Computed values

[rev-vdW-DF2] InI (space group Cmcm, No. 63), two-dimensional structure, 3-layer-thick film: ionization energy = 4.91 eV
[RPBE] YSc2InN4(100) surface (space group I4/mmm, No. 139), 4.6 Å slab: ionization energy = 3.07 eV
[PBEsol] In2AlAs3(100) surface (space group I-4m2, No. 119), 8.4 Å slab: ionization energy = 5.02 eV
[PBEsol] NaCl, slab cut parallel to the (001) plane, ~14 Å thick, outermost Na replaced by Li: ionization energy = 7.16 eV
[PBE0@PBE] KNO3 (space group R3m), (11-20) surface, 8.3 Å film: ionization energy = 7.95 eV
[RPBE+D3] Bi4Te3Se3, neutral point defect Te_Se (3-fold site) in a sheet, supercell size: 20 atoms (remark: doubtful): ionization energy = 5.56 eV
[LDA] BiSb3S3Te3 (space group Cm, No. 8), two-dimensional structure, layer number N = 1 (remark: doubtful): ionization energy = 6.05 eV
[PBE] zinc-blende SnGe(110) surface, hydrogen-terminated film, 6.6 Å thick: ionization energy = 4.67 eV
[PBE] In2CO(11-20) surface (space group R3m, No. 160), 7.4 Å slab: ionization energy = 4.82 eV
[PBE] Sc4AlInN6 (space group Cmmm), (010) surface, 20.2 Å film: ionization energy = 3.82 eV
[PBE+D3(BJ)] Li2GeO3(100) surface (space group Cmc21, No. 36), 9.7 Å slab: ionization energy = 6.00 eV
[revPBE] ZrO2, slab cut parallel to the (100) plane, ~10 Å thick, outermost O replaced by Se: ionization energy = 5.60 eV
[PBE] zinc-blende AlP(110) surface (space group F-43m, No. 216), 5.8 Å slab: ionization energy = 5.58 eV
[PBE+D3] Si2CGe(110) surface (space group Pmc21, No. 26), 15.1 Å slab: ionization energy = 4.87 eV
[PBEsol] α-CuInSe2(110) surface, 8.2 Å slab: ionization energy = 5.05 eV [measured: CuInSe2 (I-42d): ionisation energy 5.65 eV (single crystal, (011) face, photoelectron spectroscopy)]
[HSE06@PBE] rutile HfO2(001) surface, 6.4 Å slab: ionization energy = 7.69 eV